With SevenNet-0 (machine-learned potential), we obtain for MgO (P3m1) a cell volume per atom of 12.3 Å3/atom. In experiments on MgO (Fm-3m), the volume is 9.33 Å³/atom (diffraction). Calculations on OZr3 (P6322) ((0001) in-plane biaxial strain of +0.5%) with SevenNet-l3i5 (machine-learned potential) yield a cell volume per atom of 18.3 Å3/atom. When unstrained OZr3 (R-3c) is measured, the volume is 17.83 Å³/atom (diffraction). Calculations on BiS2 (C2/m) with CHGNet 0.3.0+D3(BJ) (machine-learned potential) yield a cell volume per atom of 22.2 Å3/atom. Calculations on Pt3In2 (P63/mmc) with DFT-r2SCAN yield a cell volume per atom of 18.9 Å3/atom.